Simulation summary

berthierite (FeSb2S4) by rev-vdW-DF2 => calculated band gap 0.17 eV
3R-CuInO2 by PBE+D3 => lattice constant a 3.323 Å, lattice constant c 17.437 Å [measured: a = 3.292, c = 17.388 Å (delafossite)]
orthorhombic H2 O2 Sr1 (space group Pnma) by SCAN => formation energy -1.98 eV per atom [measured: formation enthalpy -959 kJ/mol (298 K)]
3R-CuCrO2 by revPBE+D3 => spin moment of Cr 2.30 μB [measured: ordered moment 2.8 μB (single crystal, for Cr, 5 K, neutron diffraction)]
cubic BAs (space group F-43m) by SCAN => bulk modulus 143 GPa [measured: bulk modulus 148 GPa (zinc blende)]
orthorhombic GdFeO3 by r2SCAN+D3 => elastic constant C33 299 GPa, elastic constant C44 91.9 GPa, elastic constant C66 116 GPa
beta-BeI2 by LAK => formation energy -0.58 eV per atom [measured: BeI2 (phase not stated): formation enthalpy -192.5 kJ/mol (298.15 K)]
β-K3AlF6 (space group I4/m) by PET-MAD (a learned potential that was trained on r2SCAN), at its own relaxed structure and not DFT's => volume 15.0 Å³ per atom
monoclinic O4 Os1 (space group C2/c) by PET-OMATPES (a learned potential that was trained on r2SCAN), at its own relaxed structure and not DFT's => formation energy -0.89 eV per atom [measured: formation enthalpy -394.1 kJ/mol]
alpha-As2Te3 (space group C2/m) by HSE06+D3 => calculated band gap 0.54 eV [measured: band gap 1.0 eV (298 K)]
NaCl-type LiI by RPBE => elastic constant C33 25.3 GPa, elastic constant C44 13.3 GPa, elastic constant C66 13.3 GPa [measured: C44 13.5 GPa (300 K)]
monoclinic Eu1 K2 Se5 Si1 (space group P21/c) by BEEF-vdW => calculated band gap 0.35 eV [measured: band gap 2.0 eV (monoclinic)]